Sc4InAl (space group No. 187), shear strain of +3% between the [0001] and [1-100] directions by hybrid DFT (HSE06) (remark: without LO-TO splitting) => maximum zone-center phonon frequency (no LO-TO splitting) 282 cm^-1
NaInS2 (space group No. 156) by AM05 (remark: without LO-TO splitting) => maximum zone-center phonon frequency (no LO-TO splitting) 296 cm^-1 [observed: NaInS2 (rhombohedral layered, R-3m): highest zone-centre phonon = 293 cm⁻¹ (film, 300 K, Raman)]
FrLuO2 (space group No. 194) by r²SCAN+D3(BJ) => theoretical band-gap energy 2.9 eV
AgCuGa2O4 (space group P-6m2), at 3 GPa by hybrid DFT (HSE06) => theoretical direct band gap 3.188 eV
TiTaNb2N4 (space group No. 99), with the lattice vectors of HfTaNb2N4 by PBEsol+DMFT (remark: doubtful: differences from other cells or methods may come from unequal k-meshes, smearings or other settings) => mass enhancement m*/m 1.120
ZrCu3NiGa (space group R3m) by DFT (r2SCAN) (remark: doubtful: the cell and its end members may not have kept one structure) => energy relative to the composition-weighted average of ZrNi4Ga and ZrCu4Ga in their F-43m forms -44.86 meV per atom
BaPb3O4 (space group No. 107), with the lattice vectors of SrPb3O4 by hybrid DFT (HSE06) => lowest optical phonon frequency at Γ (imaginary shown as negative) 56.62 cm^-1
Co4Ni5PtCu2 (space group No. 139) by DFT (PBEsol) => energy relative to the composition-weighted average of Co2Pt3Cu and Co2Ni3Cu in their P4/mmm forms -0.827 meV per atom, ν_H 0.293, aggregate compressional wave velocity V_P 5.862 km s⁻¹, transverse wave speed c_T in a polycrystalline solid 3.174 km s⁻¹, θ_D from elastic constants 474.4 K